DFT results

Task: estimate the AM05 result for FePt$_5$ (space group Cmmm).
Answer: mean atomic volume 14.4 A^3/atom

Task: estimate the WC result for Zr4RhCu (space group Cmmm).
Answer: mean atomic volume 18.8 A^3/atom

Task: estimate the HISS result for NaCl-type HgS.
Answer: mean atomic volume 20.6 A^3/atom
Experiment gives HgS (F-43m) a volume of 25.05 Å³/atom (diffraction).

Q: What does r²SCAN+D3(BJ)-ATM give for SiGeCl$_4$ (space group Pmn2$_1$)?
A: The mean atomic volume is 28.7 A^3/atom.